According to GAM, Cu₂CaGeTe₄ (space group Aem2) has a calculated VBM–CBM gap of 0.00 eV.

At the LDA level, Fe₂Ru₉Cu (space group P4/mmm) ((001) in-plane biaxial strain of -0.75%) shows a calculated VBM–CBM gap of 0.00 eV.

At the r2SCAN+D3(BJ) level, SnPt₂O₆ (space group C2/m) (+3% shear deformation between [001] and [010]) shows a calculated VBM–CBM gap of 1.83 eV.

According to HSE, Cs₂UO₄ (space group I4/mmm) has a calculated VBM–CBM gap of 3.76 eV.

At the GGA-PBEsol level, TaP (space group I41md) (-3% biaxial strain in the (100) plane) shows a calculated VBM–CBM gap of 0.00 eV. Experiment gives unstrained TaP (I41md) a band gap of 0 eV (metallic, no gap).

At the HSE level, ordered Cu₂HgSi₀.₅Ge₀.₅S₂Se₂ (space group P1) (pressurized to 4 GPa) shows a calculated VBM–CBM gap of 1.22 eV.

At the r2SCANh level, ordered In₀.₅Al₀.₅Sb₀.₂₅As₀.₇₅ (space group P3m1) shows a calculated VBM–CBM gap of 0.98 eV.

At the HSE level, Zr2Hf2PtSe10 (space group P3m1) shows a calculated VBM–CBM gap of 0.72 eV.

According to r2SCAN+D3(BJ), C₂₆H₁₆ (space group P1̄) (pressurized to 2 GPa) has a calculated VBM–CBM gap of 0.00 eV. In experiments on C26H16 (P-1) at ambient pressure, the optical gap is 1.4 eV (lowest singlet exciton).

According to rMS-RPBEl, ordered Si₀.₅Ge₀.₅ (space group R3m) has a calculated VBM–CBM gap of 0.70 eV. In the lab, Si0.5Ge0.5 (alloy, amorphous) shows an optical gap of 1.45 eV (film, hydrogenated a-Si,Ge:H, about 50 at.% Ge, glow discharge, Tauc plot).

According to HSE, ordered Cd₀.₂Zn₀.₈S₀.₄Se₀.₆ (space group R3m) ((0001) in-plane biaxial strain of -1.2%) has a calculated VBM–CBM gap of 2.36 eV.

According to HSE, CsRbPtH₄ (space group I4̄m2) (+1% [100] uniaxial strain) has a calculated VBM–CBM gap of 3.54 eV.

At the HSE level, Cu₂HfTe₃ (space group C2/m) (-2.4% [100] uniaxial strain) shows a calculated VBM–CBM gap of 0.74 eV.

At the LDA level, ordered ZnSe₀.₂Te₀.₈ (space group Cm) (+2% [001] uniaxial strain) shows a calculated VBM–CBM gap of 0.77 eV.

According to DSH, Ga₅AlN₆ (space group Pmm2) has a calculated VBM–CBM gap of 3.75 eV.

According to r²SCAN, NaInGeS4 (space group I-4) has a calculated VBM–CBM gap of 3.04 eV.

At the r²SCAN level, wurtzite ZnO (space group P6₃mc) shows a calculated VBM–CBM gap of 1.22 eV. When it is measured, the band gap is 3.37 eV (powder, 10 K, photoluminescence).

According to HSE06+D3, SiH₂Br₂ (space group C2/c) has a calculated VBM–CBM gap of 6.14 eV.

At the TM level, Au₂AsPSe₈ (space group P4̄) (remark: doubtful: it relaxed to a cell whose proportions differ from the given one's by over 8%) shows a calculated VBM–CBM gap of 0.23 eV.

According to M08-SO, ordered Zr₀.₅Ti₀.₅S₂ (space group P2/m) ((100) in-plane biaxial strain of -3%) has a calculated VBM–CBM gap of 2.98 eV.

At the TM level, ordered Sn₀.₅Ge₀.₅Se (space group C2/m) shows a calculated VBM–CBM gap of 0.00 eV.

At the GGA-PBEsol level, NaUO4 (space group R-3m) (+3.6% biaxial strain in the (0001) plane, other dimensions held) shows a calculated VBM–CBM gap of 0.00 eV.

At the rVV10 level, C₅₁H₃₃Cl₃O₄S₄ (space group P1) (pressurized to 2 GPa) shows a calculated VBM–CBM gap of 2.36 eV.

According to HSE, ordered Mg₀.₅Cd₀.₅S₀.₅Te₀.₂₅Se₀.₂₅ (space group P4/mmm) has a calculated VBM–CBM gap of 0.00 eV.

According to HSE03+SOC, B₄NP₂As (space group P3m1) (pressurized to 7.5 GPa) has a calculated VBM–CBM gap of 0.42 eV.

At the HSE level, PbSi2Ge3 (space group F222) shows a calculated VBM–CBM gap of 0.36 eV.

According to HSE, Ti2FePd9 (space group P4/mmm) (+1.5% shear strain between [001] and [100]) has a calculated VBM–CBM gap of 0.00 eV.

At the evGW0@r2SCAN level, TeAsCl (space group P3m1) shows a calculated VBM–CBM gap of 2.02 eV.

At the AM05 level, Pt2Mo-type VNi₂ shows a calculated VBM–CBM gap of 0.00 eV.

According to PBEsol+SOC, EuPo (space group Fm3̄m) has a calculated VBM–CBM gap of 0.00 eV.

According to DD-RSH-CAM, AgAlS₂ (space group Pna2₁) has a calculated VBM–CBM gap of 4.04 eV. Measurements on AgAlS2 (chalcopyrite, I-42d) find a band gap of 3.13 eV.

At the GLLB-SC level, scheelite SrWO₄ (space group I4₁/a) shows a calculated VBM–CBM gap of 7.05 eV.